Simulation summary

revPBE gives the lutetium titanium germanide LuTiGe (space group P4/nmm, no. 129) (remark: doubtful: it includes the strain energy of another functional's geometry) a formation energy of -0.6 eV atom⁻¹. r²SCAN+D3(BJ) gives GeC (germanium carbide) (space group P6_3/mmc, no. 194) a formation energy of 1.3 eV atom⁻¹. PBE predicts that the lithium tantalum niobium oxide Li2TaNbO6 (space group P4/m, no. 83) (remark: doubtful: it includes the strain energy of another functional's geometry) has a formation energy of -2.6 eV atom⁻¹. PET-OMat-S (machine-learned potential) predicts that NiAs-type CuSn (space group P6_3/mmc, no. 194) has a formation energy of 0.0 eV atom⁻¹. PET-OMat-S (machine-learned potential) predicts that the lithium silver indium telluride LiAgIn2Te4 (space group I-4, no. 82) has a formation energy of -0.5 eV atom⁻¹. PBE gives SnCsI2Br (space group Imma, no. 74) (ordered variant in C2/m) a formation energy of -1.2 eV atom⁻¹. PBE predicts that the yttrium iron rhodium boride Y5Fe4Rh11B4 (space group P4/mmm, no. 123) has a formation energy of -0.5 eV atom⁻¹. PBE+U predicts that Ca4Co6MoO16 (space group Fmm2) has a formation energy of -2.0 eV atom⁻¹. PBE gives the terbium manganese iridium arsenide TbMnIrAs2 (space group P4/nmm, no. 129) a formation energy of -0.6 eV atom⁻¹. PET-OMAD-S (machine-learned potential) gives PbSi3C4 (space group P-43m) a formation energy of 0.3 eV atom⁻¹. PET-MAD-S 1.6 (machine-learned potential) predicts that pyrite-type ZnSe2 (space group Pa-3) has a formation energy of -0.4 eV atom⁻¹. LDA predicts that the barium ruthenium tantalum oxide Ba2RuTaO6 (space group P4/mmm, no. 123) has a formation energy of -2.8 eV atom⁻¹. r2SCAN predicts that the strontium hafnium tin oxide Sr2HfSnO6 (space group P4/mmm, no. 123) has a formation energy of -3.1 eV atom⁻¹. In experiments on GeO2 (P42/mnm), the formation enthalpy is -580.1 kJ/mol (298.15 K). PBE+D3(BJ) gives rutile germanium(IV) oxide (space group P4_2/mnm, no. 136) a formation energy of -1.6 eV atom⁻¹. r2SCAN predicts that GeSiO4 (space group Pmn2_1, no. 31) (remark: doubtful: it includes the strain energy of another functional's geometry) has a formation energy of -2.4 eV atom⁻¹. PBE gives LaSc2N3 (space group P-3m1) a formation energy of -1.6 eV atom⁻¹.